Simulation summary

Within HSE06, beta-TeO3 (+2.25% shear, axes [1-100] and [11-20]) is found to have a computed band gap of 2.98 eV. Experiment gives unstrained TeO3 (R-3c) an optical gap of 3.1 eV (at an unstated temperature, by diffuse reflectance).
Within DD-r2SCANH, ordered InMo0.5W0.5N3 (space group R3) is found to have a computed band gap of 2.12 eV.
Mo2TiS8 (space group C2/m) was studied in GFN1-xTB (tight binding), where its computed band gap equals 0.00 eV.
Within r2SCAN, ordered SnS0.5Se0.125Te0.375 (space group C2/m) (+1% axial strain in the [001] direction) is found to have a computed band gap of 0.00 eV.
Within HSE06@PBE, WCaO4 (space group I41/a) is found to have a computed band gap of 5.91 eV.
Nb2W2S5Se3 (space group P3m1) (at 3 GPa) was studied in TASK, where its computed band gap equals 0.00 eV.
Within r2SCAN, Ru3SrBa2O9 (space group R-3m) (at 1.5 GPa) is found to have a computed band gap of 0.00 eV.
Ca2Sr2As2Se (space group I4/mmm) (at 1 GPa) was studied in PBEsol0, where its computed band gap equals 1.62 eV.
MnIr (space group P4/mmm) ((001)-plane biaxial strain: +1.5%, cell clamped out of plane) was studied in HISS, where its computed band gap equals 0.00 eV.
Cs2CaZn2S4 (space group C2/m) (+2% uniaxial strain along [010], other dimensions held) was studied in HSE06, where its computed band gap equals 3.56 eV.
Within PBEsol, PbMn2Cl6 (space group P-31m) (+2% uniaxial strain along [0001]) is found to have a computed band gap of 1.65 eV.
SnZnY (space group P63/mmc) (ε_biax = +0.5% in the (0001) plane) was studied in HSE06, where its computed band gap equals 0.00 eV.
Within B1WC, ordered Mg0.25Hg0.75Se0.25Te0.75 (space group R3m) is found to have a computed band gap of 0.45 eV.
Ca2LaYGa4Si4 (space group C2/m) (on the lattice of Ca2LaYAl4Si4) was studied in SOGGA11, where its computed band gap equals 0.00 eV.
InRh6Ir (space group P4/mmm) (-1.5% axial strain in the [001] direction) was studied in WC, where its computed band gap equals 0.00 eV.
Li2TiBr6 (space group P-31m) was studied in CAM-B3LYP, where its computed band gap equals 5.65 eV.